DFT results

formula & space group & system & theory & volume [Å³ per atom] & experiment \\
\hline
rock-salt AlN & - & -3% biaxial strain in the (110) plane & LDA & 7.7 & unstrained AlN (P63mc): volume = 10.43 Å³/atom (diffraction) \\
cubic TaN & Pm-3m, No. 221 & - & r²SCAN+SOC & 12.6 & TaN (P6/mmm): volume = 11.28 Å³/atom (diffraction) \\
InGaAs2 & P3m1 & - & PET-OMAD-S (machine-learned potential) & 25.5 & - \\
monoclinic AlAuS2 & P2/c, No. 13 & - & SevenNet-0 (machine-learned potential) & 19.3 & - \\
cubic RhTlRb2F6 & Fm-3m, No. 225 & - & GGA-PBEsol & 18.6 & - \\
monoclinic InBr2 & C2/m, No. 12 & - & r²SCAN+D3(BJ) & 35.4 & - \\
orthorhombic GaCaSi & Pmmm, No. 47 & - & GGA-PBEsol & 20.8 & - \\
hexagonal CdTe & - & -0.75% biaxial strain in the (11-20) plane & Stillinger-Weber (force field) & 34.1 & unstrained CdTe (F-43m): volume = 34.01 Å³/atom (diffraction) \\
rhombohedral MoB3 & R-3m, No. 166 & - & optB88-vdW & 9.3 & - \\
orthorhombic PdKRbCl4 & Pmmm, No. 47 & - & vdW-DF2 & 31.8 & - \\
cubic TaCsO3 & Pm-3m, No. 221 & - & GGA-PBEsol & 13.7 & - \\
SrMg2N2 & P-3m1 & - & r²SCAN & 14.3 & - \\
tetragonal Cd2BeS3 & I-4m2, No. 119 & - & GGA-PBEsol & 20.8 & - \\
tetragonal Ru2HfSi2 & I4/mmm, No. 139 & - & SevenNet-0 (machine-learned potential) & 15.6 & - \\
hexagonal CdTi3 & P63/mmc, No. 194 & - & GGA-PBEsol & 17.2 & - \\
CaCu2GaSi & I4mm & - & AM05 & 16.6 & - \\
trigonal VMoS3Te & P3m1, No. 156 & - & optB88-vdW & 19.9 & - \\
Heusler SnRu2Hf & Fm-3m, No. 225 & - & LDA & 15.8 & - \\
hexagonal SnHgSr & P63mc, No. 186 & -2% uniaxial strain along [0001] & BEEF-vdW & 30.7 & - \\
monoclinic Sn4Te3S2Se3 & Cm, No. 8 & - & rVV10 & 28.5 & - \\
hexagonal Al2Y & P6/mmm, No. 191 & - & BLYP & 22.2 & - \\
tetragonal Si3GeSn2 & I-4m2, No. 119 & +1% biaxial strain in the (001) plane & LDA & 25.1 & - \\
TiAuZnGa & Pmmm & - & PET-OMat-S (machine-learned potential) & 16.1 & - \\
monoclinic AlGaZn2 & C2/m, No. 12 & at 8 GPa & HSE & 14.8 & - \\
monoclinic AlGaB2As2P2 & Pm, No. 6 & - & GGA-PBEsol & 16.8 & - \\
tetragonal Ni2PdPtSi2 & P4mm, No. 99 & - & WC & 12.6 & - \\
fluorite-type In2Au & - & - & GGA-PBEsol & 23.3 & volume = 22.91 Å³/atom (diffraction) \\
rhombohedral SnCdPb2Se4 & R3m, No. 160 & -1.6% uniaxial strain along [0001] & HSE & 27.0 & - \\
orthorhombic Cu2BaP4 & Fddd, No. 70 & - & GGA-PBEsol & 19.6 & - \\
rhombohedral Al5P2As2Sb & R3m, No. 160 & - & GGA-PBEsol & 23.0 & - \\
cubic GaRh7 & Fm-3m, No. 225 & +0.8% uniaxial strain along [001] & r²SCAN+rVV10+SOC & 13.6 & - \\
TaRuCo & P63/mmc & - & LDA & 13.2 & - \\